MS2 predicts that MgIn2S4 [Imma] has a bulk modulus K of 74 GPa. B3LYP gives L21 Co2TiSi a net spin moment of 0.50 μ_B/atom. When it is measured, the saturation moment per atom is 0.49 μB (L2_1). revPBE gives cubic UN a spin contribution to the U magnetic moment of 1.13 Bohr magnetons. In experiments on UN (Fm-3m), the ordered moment is 0.75 μB (NaCl type, for U, 0 K, neutron diffraction). PBE+U gives BaCoF4 [Cmc2_1, #36] a calculated E_g of 3.64 eV. rVV10 gives kesterite Cu2ZnGeS4 [I-4] an E_form of -0.49 eV per atom. HSEsol predicts that chalcopyrite MnGeP2 has a spin contribution to the Mn magnetic moment of 4.14 Bohr magnetons. vdW-DF2 predicts that TlAsS2 [P21/c] has a cell length a of 6.437 Å, a lattice constant b of 12.039 Å, a c of 13.194 Å and a crystallographic angle β of 105.81 °. BLYP predicts that layered perovskite La2Ti2O7 [P2_1, #4] has an E_form of -3.47 eV per atom. HSE06 predicts that demicheleite-(Cl) (BiSCl) [Pnma] has a calculated E_g (direct) of 2.86 eV. Experimentally, it has a band gap of 1.9 eV (powder). HSE06 gives fluorite-type TbO2 (4f electrons in the valence) (remark: in its own antiferromagnetic order) a net spin moment of 0.00 μ_B/atom. r²SCANh gives BaEu2ZnO5 [Pnma, #62] an E_form of -2.77 eV per atom. HSE06+D3 gives BaMn2Sb2 [I4/mmm, #139] (remark: D3 may have made this false) a calculated E_g (direct) of 0.85 eV. As measured, BaMn2Sb2 (I4/mmm) has a band gap of 0.41 eV (tetragonal ThCr2Si2-type, four-probe electrical resistivity). LAK gives Cs2ZnGe3S8 [P2_1/c, #14] (remark: it relaxed far from the starting structure) a calculated E_g (direct) of 2.72 eV. G0W0 and the Bethe-Salpeter equation, for the lowest exciton, which may be dark or indirect gives K3NaSn3Se8 [P4/nbm, #125] (on the r2SCAN+rVV10 structure) a calculated opt. band gap of 2.66 eV. Experimentally, K3NaSn3Se8 (tetragonal) has a band gap of 2.2 eV. AM05 gives KSb [P21/c] a V/N of 38.5 Å3/atom. In the lab, it shows a volume of 37.39 Å³/atom (diffraction). rVV10 predicts that stibnite Sb2S3 [Pnma] has a V/N of 25.5 Å3/atom. Experimentally, it has a volume of 24.37 Å³/atom (diffraction).